Simulation summary

Cd2HgZn2S5 in Cm, -0.5% uniaxial strain parallel to [010]
functional: PBE
volume per atom: 23.6 A^3/atom

antimony tritelluride in R-3m
functional: PBE+D4
volume per atom: 31.4 A^3/atom
measured: volume 31.24 Å³/atom (diffraction)

AgCuAl2 in P4mm
functional: LDA
volume per atom: 14.5 A^3/atom

Fe2Pt3Pd3 in P4mm, -0.75% biaxial strain parallel to (001)
functional: PET-OMat-S (machine-learned potential)
volume per atom: 14.7 A^3/atom

B2 MgSc in Pm-3m, -1% uniaxial strain along [110]
functional: r2SCAN
volume per atom: 23.2 A^3/atom

ZrNbN2 in P4/mmm
functional: LDA
volume per atom: 11.0 A^3/atom

Sn3SiO8 in R-3
functional: vdW-DF-cx
volume per atom: 10.5 A^3/atom

LaAlGa2S6 in P4/mmm
functional: PBEsol
volume per atom: 20.9 A^3/atom

Ti3GeO8 in Cmmm, +1.2% biaxial strain parallel to (010)
functional: PBE
volume per atom: 10.7 A^3/atom

dhcp aluminium, under 6 GPa pressure
functional: LDA
volume per atom: 15.0 A^3/atom
measured: Al (Fm-3m) at ambient pressure: volume 16.41 Å³/atom (diffraction)

zinc blende gallium(III) antimonide
functional: PET-MAD-S 1.6+D3(BJ) (machine-learned potential)
volume per atom: 28.4 A^3/atom

AlRu in R-3m
functional: PET-OMat-S (machine-learned potential)
volume per atom: 14.2 A^3/atom
measured: AlRu (Pm-3m): volume 13.39 Å³/atom (diffraction)